Computed values

We ran DFT-r2SCAN on cubic intermetallic Au2Al3Zn (space group Pn-3m) and found that its computed band-gap energy is 0.00 eV. When NiWO4 (space group P2/c) is calculated with DFT-r2SCAN, the largest local spin magnetic moment μ_spin is 1.665 μ_B and the median of the energy distribution of optical transitions is 5.783 eV. In the lab, it shows an ordered moment of 2.25 μB (for Ni, by neutron diffraction, on a single crystal). We ran DFT (LDA) on rhombohedral Pb3SnHgS5 (lead tin mercury sulfide) (space group R3m) and found that its atomic volume is 23.7 Å³/atom. When orthorhombic CrGa2O8Te (space group Cmmm) is calculated with TM, the largest local spin magnetic moment μ_spin is 1.970 μ_B. When hexagonal Mn4HgGaC2 (manganese mercury gallium carbide) (space group P-6m2) (AFM, alternating (11-20) planes) is calculated with DFT-PBEsol, the magnetic moment per atom is 0.00 Bohr magnetons per atom. We ran PBEsol+DMFT on tetragonal Rb3MnCl5 (rubidium manganese chloride) (space group I4/mcm) (with the lattice vectors of Cs3MnCl5) and found that its max. long-lived d moment (PM state) is 4.846 μ_B and its max. instantaneous d moment is 4.861 μ_B. We ran r2SCAN+D3(BJ) on 1T-TiSe2 (space group P-3m1) (+1.5% uniaxial strain along [1-100]) and found that its strain averaged over the two transverse directions is -0.371 %. When monoclinic Ag2HgS3SeSi (space group Cm) is calculated with evGW0@r2SCAN, the computed band-gap energy is 1.34 eV. When hexagonal Ti3S (titanium sulfide) (space group P6322) is calculated with DFT-PBEsol, the ΔH_f is -0.70 eV atom⁻¹. When C14 Cr2Ta is calculated with AM05 (remark: doubtful: it includes the strain energy of another functional's geometry), the ΔH_f is -0.11 eV atom⁻¹. When Cr2Ta (Fd-3m) is measured, the formation enthalpy is -26.99 kJ/mol (298 K, heat capacity combined with earlier thermochemical measurements). We ran PET-OMat-S (machine-learned potential) on K2LiScBr6 (space group I4/m) (remark: without LO-TO splitting) and found that its highest phonon wavenumber at q = 0 (without LO–TO splitting) is 245 cm-1. When orthorhombic MgY2Se4 (magnesium yttrium selenide) (space group Ama2) is calculated with DFT-HSE06, the computed band-gap energy is 3.04 eV. When LaCuZnGe2 (space group I-4m2) is calculated with BEEF-vdW, the ΔH_f is -0.48 eV atom⁻¹. When tetragonal intermetallic Ti4FePd3 (space group P4/mmm) is calculated with DFT-r2SCAN, the atomic volume is 14.8 Å³/atom. When trigonal Ba3O2P2S6 (space group P-3m1) is calculated with r2SCAN-L, the computed lowest direct bandgap is 2.330 eV. We ran DFT-r2SCAN on rhombohedral Mg4S4SeZn (space group R3m) and found that its atomic volume is 22.6 Å³/atom.